Computed values

the Lu-Ta-Ru compound LuTa$_{2}$Ru$_{3}$ (space group P4/mmm, No. 123) was studied in LAK, where its atomic volume equals 17 Å³/atom.
Cu3SbS4 (space group P-43m) was studied in LDA, where its atomic volume equals 18 Å³/atom. In the lab, Cu3SbS4 (I-42m) shows a volume of 19.55 Å³/atom (diffraction).